delafossite LaCuO2 (R-3m), neutral La-on-Cu antisite, 32-atom cell, from the pure elements by MACE-MPA-0 (machine-learned potential) → E_f -1.1 eV
WMoSe₃Te (P3m1), neutral Se-site vacancy (site 3 of 3), simulation box of 24 atoms by PBE+D3(BJ) → mean outward relaxation of the nearest neighbours around the defect -0.057 Å, largest displacement of a host atom 0.072 Å
NbSi₃C₄ (P3m1), P atom occupying a C lattice site (site 2 of 4), 1 out of 16 by r2SCAN → average DOS within approximately ±0.4 eV of the Fermi level 0.259 states/eV per atom
Pb2TeS (P4/mmm), (110) surface, 6.3 Å film by HSE06@PBE → ionisation energy 4.7 eV
Ti3Sn (Cmcm) by PW91 (remark: doubtful: it includes the strain energy of another functional's geometry) → formation energy per atom -0.3 eV per atom
tetradymite-type Bi₂Se₂Te, sheet, layer count 2 by LDA → E_vac − E_CBM 5.1 eV
MoSeTe (P2₁/m), sheet, layer count 2 by PBE+D3(BJ) → E_vac − EF 4.6 eV
Re₃MoO₁₂ (P4/mmm) by PBEsol → average DOS within approximately ±0.4 eV of the Fermi level 0.211 states/eV per atom
ScAgP2S6 (P-31c), sheet, 1 layer by LDA → hole effective mass (harmonic mean over directions) 0.782 m_0
marcasite-type RuTe2 (Pnnm), (010) surface, 12.8 Å film by PET-OMat-S (machine-learned potential) → E_surf 0.8 J m⁻²
AgRu (P-6m2) by PBEsol → calculated Eg 0.0 eV
MoVS₂Se₂ (P6̄m2), neutral H interstitial defect, simulation box of 24 atoms by PBE+D3(BJ) → average DOS within approximately ±0.4 eV of the Fermi level 0.337 states/eV per atom, total spin moment ms of the cell 0.007 Bohr magnetons, largest atomic spin magnetic moment 0.002 Bohr magnetons
cubic SrF₂ by PBEsol → lattice constant a 5.755 Å; vs observed: a = 5.8 Å
YCuAs2 (P4/nmm), (100) surface, 5.8 Å film by PBEsol → E_surf 1.4 J m⁻²
Bi₃SbAs₂Se₃Te₆, sheet by r2SCAN (remark: doubtful) → E_vac − E_CBM 5.0 eV
ordered HfSe₀.₇₅S₁.₂₅ (Cm), sheet, 1 layer thick by r2SCAN+rVV10 → E_vac − E_CBM 5.1 eV